First-principles data

Task: estimate the MACE-MPA-0 (machine-learned potential) result for GaAlP2 (R3m, #160) (+4.5% biaxial strain parallel to (0001)).
Answer: V/N 22 Å3/atom

Q: What does PET-MAD-S 1.6 (machine-learned potential) give for MgZnHfSnO6 (R3, #146)?
A: The V/N is 11 Å3/atom.

Q: What does SevenNet-l3i5 (machine-learned potential) give for Zr2OsCu (P4/mmm, #123) (uniaxial [110] strain of -0.8%) (remark: doubtful: it relaxed to a cell whose proportions differ from the given one's by over 8%)?
A: The V/N is 18 Å3/atom.

Q: What does DFT-PBE give for W2CoNi (P4/mmm) (remark: not the ground state)?
A: The V/N is 13 Å3/atom.

Task: estimate the DFT (LDA) result for Cd5SeTe4 (I4/mmm) (at 4 GPa).
Answer: V/N 24 Å3/atom

Task: estimate the DFT-PBE result for alpha-Zr (+3% biaxial strain parallel to (10-10)).
Answer: V/N 24 Å3/atom
Experiment gives unstrained Zr (P63/mmc) a volume of 23.28 Å³/atom (diffraction).

Q: What does SevenNet-l3i5+D3(BJ) (machine-learned potential) give for GaAl2BAs4 (Cm, #8)?
A: The V/N is 20 Å3/atom.

Q: What does SevenNet-l3i5 (machine-learned potential) give for Ga6SbAs5 (P3m1, #156) (+4.5% biaxial strain parallel to (11-20))?
A: The V/N is 26 Å3/atom.

Q: What does MACE-MPA-0 (machine-learned potential) give for SmHfSi (I4/mmm, #139)?
A: The V/N is 23 Å3/atom.

Task: estimate the Buckingham (force field) result for rutile TiO2 (+2.25% biaxial strain parallel to (001)).
Answer: V/N 10 Å3/atom
When unstrained TiO2 (P42/mnm) is measured, the volume is 10.41 Å³/atom (diffraction).

Q: What does DFT-PBE give for SnSi2 (C2/m, #12)?
A: The V/N is 25 Å3/atom.

Task: estimate the GFN1-xTB (tight binding) result for Ge2Si (P3m1, #156).
Answer: V/N 24 Å3/atom

Task: estimate the DFT-PBEsol result for Ge3Hf3N8 (R-3m, #166).
Answer: V/N 12 Å3/atom

Q: What does MACE-MPA-0 (machine-learned potential) give for Al4NPAs2 (Cm, #8) (+1.5% biaxial strain parallel to (001))?
A: The V/N is 19 Å3/atom.

Q: What does r²SCAN+D3(BJ) give for orthorhombic SiSe2 (+0.75% biaxial strain parallel to (001))?
A: The V/N is 28 Å3/atom.
In experiments on unstrained SiSe2 (Ibam), the volume is 28.28 Å³/atom (diffraction).

Task: estimate the DFT-r2SCAN result for Ti3AlC (Pm-3m, #221).
Answer: V/N 14 Å3/atom